DFT results

| compound | space group | case | theory | remark | result | expt. |
|---|---|---|---|---|---|---|
| Hf4Se7S | P3m1 | - | r²SCAN+rVV10 | - | volume 24.9 Å³/atom | - |
| calcite-type aluminum orthoborate | R-3c | - | r²SCAN+rVV10 | - | bulk modulus 231 GPa | bulk modulus 207.2 GPa (synchrotron powder XRD in a diamond anvil cell at room temperature) |
| Hg3CdSn4(BO3)8 | R-3 | - | r²SCAN+rVV10 | - | bulk modulus 152 GPa | - |
| KAgIn2S4 | I-42m | face: (0 0 1) | r²SCAN+rVV10 | with most of the surface rearranged | share of the equilibrium shape on {001} 35 % | - |
| Ru3Zn | Pmma | - | DFT (LDA) | - | formation energy 0.05 eV/atom | - |
| barium metaniobate | Fddd | - | DFT-HSE06 | - | calculated least direct gap 5.02 eV; calculated band gap with spin-orbit coupling 4.87 eV; density 5.10 g/cm³; energy above competing phases 43 meV/atom | BaNb2O6 (phase not stated): density 5.44 g/cm³; BaNb2O6 (C2221): band gap 3.84 eV (powder, diffuse reflectance), band gap 3.77 eV (powder, diffuse reflectance) |
| W2ReRh3 | Pmma | - | DFT-r2SCAN | - | shear modulus 175 GPa; Young's modulus 445 GPa | - |
| (001) (H3O)3Cd3(HCl)3I6ClF2 surface | Cm | - | HSE06, as a correction to r²SCAN+rVV10 | from the mean of two unlike faces | electron affinity by HSE06 3.52 eV | - |
| HfSnO4 | P2/c | - | DFT-r2SCAN | - | calculated band gap 4.12 eV | - |
| Ti13C12 | R-3 | - | DFT-r2SCAN | - | calculated band gap 0.00 eV | - |
| iron monoboride | Pnma | - | DFT-PBEsol | - | formation energy -0.44 eV/atom | formation enthalpy -71.13 kJ/mol (298 K) |
| Li6Nb2O7 | P-1 | - | HSE06 with spin-orbit coupling | - | calculated band gap 1.29 eV | - |